We ran r²SCAN on BMn3Sn (Pm-3m) and found that its bulk modulus is 75 GPa.
In experiments on BeAl2O4 (Pnma), the band gap is 9.0 eV (single crystal, 300 K, estimate from VUV reflection and luminescence excitation spectra). When chrysoberyl (beryllium aluminum oxide) is calculated with HSE, the theoretical band gap is 8.40 eV.
When HfLaO6Sb (Pna2_1) is calculated with r²SCAN+rVV10, the magnetic moment is 0.00 μB/atom.
We ran r²SCAN+U on MnFe2O4 (P4122) and found that its shear modulus is 72 GPa and its Young's modulus is 192 GPa.
We ran r²SCAN+U on CdFeInO6Ti (Pmn2_1) and found that its shear modulus is 57 GPa and its Young's modulus is 153 GPa.
When BePtSe3 (P3m1) is calculated with r²SCAN+rVV10, the formation energy is -0.63 eV/atom.
When α-PbO2-type germanium oxide is calculated with DD-RSH-CAM with spin-orbit coupling, the theoretical excess of the least direct gap over the band gap by DD-RSH-CAM is 0.00 eV.
We ran GGA-PBEsol on C4MnW3 (P-6m2) and found that its density is 13.99 g/cm³, its energy above competing phases is 110 meV/atom and its states at Fermi level is 0.38 per eV per atom.
When AgFe3Ru3 (P6/mmm) is calculated with r²SCAN, the density is 10.12 g/cm³, the energy above competing phases is 345 meV/atom, the cohesive energy is 4.76 eV/atom and the states at Fermi level is 0.83 per eV per atom.
When La3Mn2PN4 (P4/mmm) is calculated with r²SCAN, the bulk modulus is 122 GPa.
We ran r²SCAN on Cu2Ga2O5 (P-1) and found that its formation energy is -1.46 eV/atom.
When CoN4Sc2V (P-1) is calculated with r²SCAN+rVV10 (remark: the magnetic order is undecided), the magnetic moment is 0.13 μB/atom.